{"compound": "C16H12N8Se2", "space_group": "P-1, no. 2", "system": "at 3 GPa", "method": "HSE06+D3", "theoretical direct band gap [eV]": 2.745}
{"compound": "HfSeI2", "space_group": "R3m, no. 160", "method": "DFT-HSE06", "theoretical direct band gap [eV]": 2.427}
{"compound": "HfSrTeO6", "space_group": "P312, no. 149", "system": "on the lattice of SrPtTeO6", "method": "r²SCAN0", "theoretical direct band gap [eV]": 6.545}
{"compound": "Sc2OS2", "space_group": "P4/nmm, no. 129", "method": "HISS", "remark": "doubtful", "theoretical direct band gap [eV]": 0.912}
{"compound": "Bi3SbSeTe5", "space_group": "Pm, no. 6", "method": "HSE06+D3", "theoretical direct band gap [eV]": 0.584}
{"compound": "Cs2PbHfSe4", "space_group": "P2/m", "method": "r²SCANh", "theoretical direct band gap [eV]": 1.493}
{"compound": "LaTaN2O", "space_group": "Fmmm", "system": "+1.5% uniaxial strain along [100]", "method": "DFT-HSE06", "theoretical direct band gap [eV]": 1.643, "directionally averaged hole effective mass (harmonic mean) [m_e]": 2.289, "E(ε) − E(0) [meV per atom]": 3.052, "longitudinal stress in uniaxial tension (+) or compression (−) [GPa]": 5.140, "measured": "unstrained LaTaN2O (alloy, Imma): band gap = 2.0 eV (optical measurement)"}
{"compound": "cadmium(II) bromide", "system": "two-dimensional structure, +2% uniaxial strain in its plane, at right angles to a shortest lattice vector", "method": "DFT-HSE06", "theoretical direct band gap [eV]": 4.233}